First-principles data

Within GGA-PBEsol, cubic Laves phase yttrium dialuminide (+0.5% isotropic strain within the (001) plane) is found to have a ρ_calc of 3.955 g/cm³, a mean nearest-neighbour (NN) spacing of 2.921 Å, a shortest bond length from Al to its first coordination sphere of 2.765 Å, a d_max from Al to its first coordination shell of 2.774 Å and a lattice strain perpendicular to the (001) planes of -0.192 %. In experiments on unstrained YAl2 (Fd-3m), the density is 3.933 g/cm³ (X-ray density). rock-salt hafnium nitride (space group Fm-3m) (pressurized to 6 GPa) was studied in CHGNet 0.3.0 (machine-learned potential), where its V/N equals 11.4 A^3/atom. In the lab, HfN (Fm-3m) at ambient pressure shows a volume of 11.53 Å³/atom (diffraction). LiSbHf₂O₆ (space group I-42m) (pressurized to 4 GPa) was studied in GGA-PBEsol, where its computed band gap equals 1.78 eV. Within GGA-PBEsol, BaPbHf₂O₆ (space group Pmm2) is found to have a ρ_calc of 9.324 g/cm³, a lattice parameter along the a axis of 4.139 Å and a c lattice constant of 4.151 Å. YSbO₄ (space group Cmmm) (pressurized to 7.5 GPa) was studied in DFT-LDA, where its V/N equals 12.6 A^3/atom. Within vdW-DF-cx, ZrNbCN (space group P4/mmm) (uniaxial [001] strain of -1%) is found to have a density of electronic states g(E) within roughly 0.2 eV on either side of the Fermi level of 0.361 states/eV per atom, a Fermi velocity averaged over the Fermi surface of 7.816 10⁵ m/s, an E_strain of 2.428 meV atom⁻¹ and a uniaxial stress (+ tensile, − compressive) of -6.708 GPa. Co₂Ni (space group P-3m1) was studied in r²SCAN, where its E_f equals 0.00 eV per atom. tantalum phosphide (space group P6₃/mmc) was studied in GGA-PBE, where its density of electronic states g(E) within roughly 0.2 eV on either side of the Fermi level equals 0.361 states/eV per atom and its Fermi velocity averaged over the Fermi surface equals 3.739 10⁵ m/s.